## Fe (Fm-3m)
PBEsol results
remark: doubtful
average volume per atom: 10.0 Å³/atom
observed: volume = 11.58 Å³/atom (diffraction)

## ZrW3Si8 (Amm2)
r2SCAN results
heat of formation: -0.05 eV/atom

## CaPbNb2O6 (Amm2)
SevenNet-l3i5 (machine-learned potential) results
average volume per atom: 13.6 Å³/atom

## HfSi (Cmmm), on the lattice of TiSi
AM05 results
Fermi-surface average of vF: 6.953 10⁵ m/s